Nb7Au in P4/mmm, under 8 GPa
functional: MACE-MPA-0 (machine-learned potential)
remark: without LO-TO splitting
highest zone-center phonon: 234 cm-1

zinc-blende ZnS in F-43m, -1% isotropic strain within the (110) plane
functional: r²SCAN
volume: 19.3 Å³/atom
measured: unstrained ZnS (F-43m): volume 19.84 Å³/atom (diffraction)

SbS2 in C2/m
functional: r²SCAN+D3(BJ)
highest zone-centre vibration of the computed cell: 478.0 cm⁻¹

Zn2SeTe in R-3m
functional: r²SCAN
density of states within about 0.2 eV of the Fermi level: 0.277 states/eV per atom

ZnGeSe3 in R-3
functional: LDA
remark: doubtful: it relaxed to a cell whose proportions differ from the given one's by over 8%
bulk modulus: 44 GPa

Ge2Zn3O5 in Cm
functional: PBEsol
transverse speed of sound in a polycrystal: 1.823 km/s
elastic Debye temperature: 256.0 K

Ag5Cu in P4/mmm
functional: WC
density of states within about 0.2 eV of the Fermi level: 0.282 states/eV per atom

LaPd2Sn in R-3m
functional: PET-OMat-S (machine-learned potential)
formation energy: -0.84 eV/atom

Na3LiBr4 in Pm-3m
functional: r²SCAN
elastic Debye temperature: 239.3 K

CaRuAl2 in P4/mmm
functional: SOGGA11
bulk modulus: 72 GPa

TiMoSe4 in P-6m2
functional: rVV10
formation energy: -0.75 eV/atom

C15 TaV2 in Fd-3m, -2% uniaxial strain along [110]
functional: HSE06
density of states within about 0.2 eV of the Fermi level: 1.067 states/eV per atom
uniaxial stress, positive in tension: -0.813 GPa

NaLiCdO2 in P3m1, +1.5% isotropic strain within the (11-20) plane
functional: r²SCAN+D4
remark: without LO-TO splitting
highest zone-center phonon: 502 cm-1

W2PtNi in Pmm2
functional: PBEsol
bulk modulus: 305 GPa

Ga7P2As2Sb3 in R3m
functional: HSE06
formation energy: -0.32 eV/atom

In2Ga2NAs3 in P3m1
functional: PET-OMat-S (machine-learned potential)
lowest optical phonon at the zone centre (negative if imaginary): 31.68 cm⁻¹

Ir7Cd in Fm-3m
functional: PBEsol
volume: 14.5 Å³/atom

Sr3Ag2Mg2P4 in P-3m1
functional: rMS-RPBEl
remark: doubtful: it includes the strain energy of another functional's geometry
formation energy: -0.86 eV/atom

AlB2P2As in Imm2
functional: SevenNet-0 (machine-learned potential)
lowest optical phonon at the zone centre (negative if imaginary): 119.7 cm⁻¹

NbCo2Cu in Fm-3m, +1.5% isotropic strain within the (001) plane
functional: HSE06
computed band gap: 0.00 eV

BeZn4S3Te2 in R3m, +2% biaxial strain parallel to (10-10), zero out-of-plane strain
functional: PET-OMat-S (machine-learned potential)
lowest optical phonon at the zone centre (negative if imaginary): 34.25 cm⁻¹

Sb2S2Te in Cm
functional: r²SCAN+D3(BJ)
highest zone-centre vibration of the computed cell: 252.5 cm⁻¹

HgZn4S4Se in Imm2
functional: HISS+SOC
computed smallest direct gap: 2.531 eV

AgCu2Al4 in I4/mmm
functional: HSE06
density of states within about 0.2 eV of the Fermi level: 0.256 states/eV per atom